Calculated properties

At the GGA-PBE level, Al2CGeMg (P3m1) (under an applied pressure of 3 GPa) shows a density of states within about 0.2 eV of the Fermi level of 0.191 states/eV per atom.

According to GFN1-xTB (tight binding), C4GeSi3 (P3m1) (in the SnSi3C4 lattice) has an elastic constant C33 of 395.7 GPa and an elastic constant C44 of 106.3 GPa.

According to DFT-LDA, O2PbSnSr6 (P4/mmm) (-2% axial strain in the [100] direction) has an energy relative to the unstrained cell of 3.401 meV/atom and a uniaxial stress, positive in tension of -2.101 GPa.

At the GGA-PBE level, AlN (F-43m) (-1% biaxial strain in the (111) plane) shows an energy relative to the unstrained cell of 3.323 meV/atom and a mean in-plane stress, positive in tension of -4.988 GPa.

According to PW91, SnTi2 (P63/mmc) (remark: doubtful) has a density of states within about 0.2 eV of the Fermi level of 0.605 states/eV per atom.

According to GGA-PBEsol, triclinic nickel metavanadate (+1% axial strain in the [001] direction) has a longest distance from V to its first shell of neighbours of 1.995 Å and a mean transverse strain of -0.269 %.

According to r²SCAN+D3(BJ)-ATM, copper gallium oxide (P3m1) has a net moment of 0.04 μB per atom.

At the PET-OMat-S (machine-learned potential) level, a 2D sheet of Ga2SSe (+2% in-plane biaxial strain) (remark: without LO-TO splitting) shows a top optical phonon of 308 cm⁻¹.

According to MACE-MPA-0 (machine-learned potential), PbS2Sn (R-3m) has an energy relative to the P4/mmm order of -0.843 meV/atom.

In the lab, unstrained CaF2 (Fm-3m) shows a = 5.45 Å and a density of 3.18 g/cm³ (natural). According to DFT-LDA, fluorite calcium fluoride (-1% equibiaxial strain in (111)) has a lattice constant a of 5.309 Å, a density of 3.467 g/cm³, a mean distance to the nearest neighbour of 2.292 Å, a shortest distance from Ca to its first shell of neighbours of 2.292 Å, a longest distance from Ca to its first shell of neighbours of 2.320 Å and a strain normal to the (111) plane of 1.012 %.

At the PBE+D3 level, aluminum antimonide (under biaxial strain of +3% in the (001) plane, other dimensions fixed) shows an energy relative to the unstrained cell of 18.67 meV/atom and a mean in-plane stress, positive in tension of 3.160 GPa.

In experiments on unstrained TiC (Fm-3m), the volume is 10.13 Å³/atom (diffraction). At the MEAM (force field) level, rock-salt titanium carbide (-0.75% equibiaxial strain in (001)) shows a volume of 10.7 Å³ per atom.

At the PET-OMAD-S+D3(BJ) (machine-learned potential) level, Cd2AsBr (P3m1) (on the lattice of Cd2AsI) shows a shear modulus (Hill average) of 8.06 GPa, a Young's modulus (Hill average) of 21.23 GPa, an elastic constant C11 of 61.82 GPa, an elastic constant C12 of 35.20 GPa, an elastic constant C13 of 7.08 GPa and an elastic constant C33 of 13.11 GPa.

At the DFT-LDA level, CsAg2I3 (Cmcm) shows a calculated band gap of 2.11 eV.

According to rev-vdW-DF2, ClCrP (P3m1) has a largest spin moment on one atom of 2.346 μB.

In experiments on SiO2 (α-quartz), the formation enthalpy is -910.7 kJ/mol (298 K, assessed for consistency with phase equilibria). According to SevenNet-0 (machine-learned potential), moganite (silica) has an energy of formation of -2.84 eV per atom.